Computed values

formula, experiment, theory, atomic volume [A^3/atom]
fcc platinum, volume = 15.09 Å³/atom (diffraction), DFT (PBEsol), 15.0